compound; symmetry; system; functional; remark; result; experiment
hexagonal close-packed Ni; -; -; MS2; -; "N(E) within ~0.2 eV of EF 0.933 states/eV per atom; spin polarization near the Fermi level -66.46 %; largest local spin magnetic moment μ_spin 0.780 Bohr magnetons"; Ni (Fm-3m): ordered moment = 0.6 μB (for Ni, reduced to saturation at 0 K)
NiPt7GeSi7; Pm, no. 6; -; DFT (PBE); -; mean atomic volume 15.2 A^3/atom; -
CoInBa3O6; R-3c, no. 167; -; PBE+U; -; net magnetization 0.00 Bohr magnetons per atom; -
RuTiPb2O6; Pmm2, no. 25; (001) plane strained biaxially by +0.8%; DFT (r2SCAN); doubtful: the k-mesh, or the interpolation on it, may be too coarse; "N(E) within ~0.2 eV of EF 0.133 states/eV per atom; spin polarization near the Fermi level -77.52 %"; -